Simulation summary

| Formula | Symmetry | observed | Functional | Volume per atom [Å3/atom] |
|---|---|---|---|---|
| β-Na2S2 | P63/mmc | Na2S2 (R-3m): volume 26.23 Å³/atom (diffraction) | vdW-DF2 | 23 |
| Cs2AgBiCl6 double perovskite | Fm-3m | volume 31.43 Å³/atom (293 K, diffraction) | r2SCAN0 | 32 |
| tetragonal LaAuSb2 | P4/nmm, tetragonal | volume 25.66 Å³/atom (diffraction) | PBE+D3 | 25 |
| La2S3 | Pnma | volume 25.78 Å³/atom (diffraction) | hybrid DFT (HSE06) | 25 |
| monoclinic KPb2Cl5 | P2_1/c, monoclinic | volume 27.44 Å³/atom (diffraction) | RPBE | 37 |
| marcasite FeTe2 | Pnnm, orthorhombic | volume 21.44 Å³/atom (diffraction) | revPBE+D3 | 20 |
| orthorhombic Ba2BiInS5 | Cmc2_1, orthorhombic | volume 27.36 Å³/atom (293 K, diffraction) | HSEsol | 27 |
| Fe2Ge3 | P-4c2 | - | revPBE | 14 |
| β-Ga2Se3 | Cc | volume 24.56 Å³/atom (diffraction) | AM05 | 25 |
| monoclinic CsBi4Te6 | C2/m, monoclinic | volume 36.49 Å³/atom (293 K, diffraction) | SCAN | 37 |
| monoclinic LiSrBO3 | P2_1/c, monoclinic | volume 11.64 Å³/atom (diffraction) | AM05 | 12 |
| hexagonal Bi2Ge3O9 | P6_3/m, hexagonal | volume 14.86 Å³/atom (diffraction) | revPBE | 17 |
| spinel ZnCo2O4 | - | - | HSEsol | 9 |
| monoclinic Pb2O3 | P2_1/c, monoclinic | volume 15.28 Å³/atom (diffraction) | optB86b-vdW | 16 |
| AlH3 | R-3c | AlH3 (Pnnm): volume 9.52 Å³/atom (293 K, diffraction) | r2SCANh | 8 |
| Cs2AgF4 | Cmce | Cs2AgF4 (I4/mmm): volume 21.27 Å³/atom (diffraction) | r2SCAN+D4 | 21 |
| hexagonal Zr5Pb3 | P6_3/mcm, hexagonal | volume 23.04 Å³/atom (diffraction) | optB88-vdW | 24 |
| FeB-type TiSi | Pnma | - | PET-MAD (a learned potential that was trained on r2SCAN), at its own relaxed structure and not DFT's | 15 |
| α-Sr3(PO4)2 | - | volume 12.76 Å³/atom (diffraction) | rev-vdW-DF2 | 13 |
| cubic Ca3Fe2Si3O12 | Ia-3d, cubic | volume 10.96 Å³/atom (diffraction) | HSE06+D3 | 11 |
| Heusler Ni2TiGa | Fm-3m, cubic | volume 12.71 Å³/atom (diffraction) | rVV10 | 13 |
| monoclinic BiVO2(SeO3)2 | P2_1/c, monoclinic | volume 13.71 Å³/atom (293 K, diffraction) | PBE0 | 14 |
| orthorhombic YNiC2 | Amm2, orthorhombic | - | vdW-DF-cx | 12 |
| Heusler Ni2NbGa | Fm-3m | - | DFT-PBEsol | 13 |